Calculated properties

We ran DFT-r2SCAN on Ga4AuNi (P4/mmm) and found that its atomic volume is 16.7 Å³ per atom.

We ran r2SCAN+U on FeCuLa2O6 (C2/m) and found that its atomic volume is 11.8 Å³ per atom.

We ran DFT-r2SCAN on AgBa2Si3 (Fmmm) and found that its atomic volume is 26.7 Å³ per atom. Experiment gives AgBa2Si3 (Fddd) a volume of 26.30 Å³/atom (diffraction).

We ran r2SCAN+rVV10 on nissonite (Cu2Mg2(PO4)2(OH)2·5H2O) and found that its atomic volume is 8.7 Å³ per atom. When it is measured, the volume is 8.86 Å³/atom (diffraction).

When AuAgPt2Mg4 (R-3m) is calculated with DFT-r2SCAN, the atomic volume is 16.5 Å³ per atom.

When ZrVTe4 (C2/m) is calculated with r2SCAN+rVV10, the atomic volume is 28.5 Å³ per atom.

We ran DFT-r2SCAN on Ga3Pd4ScCa2 (P-4m2) and found that its atomic volume is 19.4 Å³ per atom.

We ran DFT-r2SCAN on Y5Mg (Cm) and found that its atomic volume is 31.7 Å³ per atom.

We ran r2SCAN+rVV10 on Pd2Se3S (C2/m) and found that its atomic volume is 19.3 Å³ per atom.

We ran DFT-r2SCAN on Cu2Pt7 (P-31m) and found that its atomic volume is 14.6 Å³ per atom.

We ran DFT-r2SCAN on SnHgBa (P63/mmc) and found that its atomic volume is 34.2 Å³ per atom. Experiment gives it a volume of 33.17 Å³/atom (diffraction).

When AgMg2La6 (C2/m) is calculated with DFT-r2SCAN, the atomic volume is 32.6 Å³ per atom.

When InNiMg (Pnma) is calculated with DFT-r2SCAN, the atomic volume is 18.8 Å³ per atom.

When Pd2Ni5Co2 (C2/m) is calculated with DFT-r2SCAN, the atomic volume is 11.7 Å³ per atom.

When Ni5Co5Y2 (Pmmm) is calculated with DFT-r2SCAN, the atomic volume is 13.6 Å³ per atom.

We ran DFT-r2SCAN on AgCaSi2 (Pnma) and found that its atomic volume is 20.0 Å³ per atom.

When RhRuMoW (Pmmm) is calculated with DFT-r2SCAN, the atomic volume is 14.6 Å³ per atom.

When CrMn7O16 (P2/m) is calculated with r2SCAN+U, the atomic volume is 11.0 Å³ per atom.

We ran DFT-r2SCAN on Pt6Rh5Cr (Immm) and found that its atomic volume is 14.5 Å³ per atom.

When Mn4CeS8 (R-3m) is calculated with DFT-r2SCAN, the atomic volume is 21.3 Å³ per atom.

When Au8ZnIn2 (Immm) is calculated with DFT-r2SCAN, the atomic volume is 18.8 Å³ per atom.

When Pt2Pb4Sb2O13 (Imm2) is calculated with DFT-r2SCAN, the atomic volume is 13.7 Å³ per atom.

We ran DFT-r2SCAN on Sn3Nb2Hf3 (P63/mcm) and found that its atomic volume is 20.8 Å³ per atom.

When Al2MnTi8 (Immm) is calculated with DFT-r2SCAN, the atomic volume is 16.4 Å³ per atom.